DFT-r2SCAN gives AgCaCrF$_6$ (#163) a highest spin magnetic moment among all atomic sites of 2.870 Bohr magnetons.
DFT-r2SCAN gives Cr$_2$F$_{11}$SrTl (#87) a highest spin magnetic moment among all atomic sites of 2.880 Bohr magnetons.
HSEsol gives a 2D sheet of Br$_2$CoS$_2$V (strained +0.75% along both in-plane axes) a highest spin magnetic moment among all atomic sites of 1.921 Bohr magnetons.
rVV10 predicts that Mn$_2$SSe (#99) has a highest spin magnetic moment among all atomic sites of 3.370 Bohr magnetons.
PBE+U gives CrGdO$_6$Te (#163) a highest spin magnetic moment among all atomic sites of 6.840 Bohr magnetons.
DFT-HSE06 predicts that MnTe (manganese monotelluride) (#194) (+1.5% (11-20) biaxial strain) has a highest spin magnetic moment among all atomic sites of 4.336 Bohr magnetons. Experiment gives unstrained MnTe (NiAs type, P63/mmc) an ordered moment of 5 μB (for Mn).
SCAN gives CoNi5O6 (P-3m1) (-1.2% biaxial strain in the (0001) plane) a highest spin magnetic moment among all atomic sites of 2.571 Bohr magnetons.
r2SCAN+rVV10 gives MgCoO2 (Cm) (+1% biaxial strain in the (100) plane) a highest spin magnetic moment among all atomic sites of 2.560 Bohr magnetons.
DFT-PBE gives As$_4$Nb$_5$Ni$_4$ (#87) a highest spin magnetic moment among all atomic sites of 0.000 Bohr magnetons.
DFT-HSE06 predicts that MnOTeZn (#156) has a highest spin magnetic moment among all atomic sites of 4.577 Bohr magnetons.
mBJ predicts that Li$_2$NiO$_8$W$_2$ (#2) (+2% (010) biaxial strain) has a highest spin magnetic moment among all atomic sites of 1.824 Bohr magnetons. As measured, unstrained Li2NiO8W2 (triclinic, P-1) has an ordered moment of 1.8 μB (for Ni, 1.5 K, neutron powder diffraction).
DFT-r2SCAN gives Na5VO4 (Pmmn) a highest spin magnetic moment among all atomic sites of 1.760 Bohr magnetons.
DFT-PBE predicts that MnSnO$_3$ (manganese metastannate) (#161) (-4.5% (0001) biaxial strain) has a highest spin magnetic moment among all atomic sites of 4.157 Bohr magnetons, an E(ε) − E(0) of 45.56 meV/atom and a ⟨σ$_∥$⟩ (tension positive) of -13.20 GPa.
HSEsol gives infinite-layer CaFeO$_2$ (#123) a highest spin magnetic moment among all atomic sites of 3.304 Bohr magnetons.
PBE+U gives BaV6O16 (Amm2) a highest spin magnetic moment among all atomic sites of 0.000 Bohr magnetons.
DFT-PBE gives MnSbTa (#62) a highest spin magnetic moment among all atomic sites of 0.000 Bohr magnetons.
DFT-PBEsol predicts that BaCrO$_2$ (#123) (-1% (001) biaxial strain) has a highest spin magnetic moment among all atomic sites of 2.944 Bohr magnetons.
DFT-r2SCAN gives KCrS2 (R-3m) (spins alternating (0001) planes) a highest spin magnetic moment among all atomic sites of 3.097 Bohr magnetons and an energy relative to the FM-initialized state of 0.01 meV per Cr atom. Measurements on KCrS2 (R-3m) find an ordered moment of 3.04 μB (powder, for Cr, neutron diffraction).
DFT-r2SCAN predicts that Hf$_2$O$_8$TiV (#8) (uniaxial [001] strain of -2.25%) has a highest spin magnetic moment among all atomic sites of 1.011 Bohr magnetons, an E(ε) − E(0) of 4.239 meV/atom and a σ (uniaxial, tension positive) of -4.390 GPa.
PBE+U predicts that CrF$_6$LiMg (#150) has a highest spin magnetic moment among all atomic sites of 2.920 Bohr magnetons.
DFT-r2SCAN predicts that CsFePO4 (Pna21) has a highest spin magnetic moment among all atomic sites of 3.600 Bohr magnetons.
PBE+U gives H4CoO2Cl2 (C2/m) a highest spin magnetic moment among all atomic sites of 2.626 Bohr magnetons. Experiment gives it an ordered moment of 3.3 μB (for Co).
DFT-PBEsol gives Eu$_3$FeO (#221) a highest spin magnetic moment among all atomic sites of 6.642 Bohr magnetons.
DFT-PBE gives KMnS$_2$ (#15) (uniaxial [100] strain of +0.8%) a highest spin magnetic moment among all atomic sites of 1.715 Bohr magnetons, an E(ε) − E(0) of 0.082 meV/atom and a σ (uniaxial, tension positive) of 0.194 GPa.
revTPSS gives FeO$_3$Sb (#160) (remark: not the ground state) a highest spin magnetic moment among all atomic sites of 3.027 Bohr magnetons.
r2SCAN+rVV10 predicts that Cl$_5$O$_4$Re$_2$ (#1) (under biaxial strain of +1.5% in the (001) plane, other dimensions fixed) has a highest spin magnetic moment among all atomic sites of 0.783 Bohr magnetons, an E(ε) − E(0) of 0.263 meV/atom and a ⟨σ$_∥$⟩ (tension positive) of 0.364 GPa.
PBE+U predicts that Mg2Cr3AlO8 (C2/m) has a highest spin magnetic moment among all atomic sites of 2.940 Bohr magnetons.
LDA+U predicts that HfO$_8$V$_3$ (#12) has a highest spin magnetic moment among all atomic sites of 1.060 Bohr magnetons.
DFT-PBEsol predicts that Cr$_2$F$_5$ (dichromium pentafluoride) (#15) has a highest spin magnetic moment among all atomic sites of 2.862 Bohr magnetons. When Cr2F5 (C2/c) is measured, the ordered moment is 2.66 μB (for Cr, 2 K, neutron powder diffraction).
DFT-PBE gives CuFeO$_7$Ta$_2$ (#5) a highest spin magnetic moment among all atomic sites of 3.623 Bohr magnetons.
SCAN predicts that Ag$_2$CoS$_4$Sn (#42) has a highest spin magnetic moment among all atomic sites of 2.263 Bohr magnetons.
DFT-PBEsol predicts that MnO$_3$Zr (#148) has a highest spin magnetic moment among all atomic sites of 4.378 Bohr magnetons.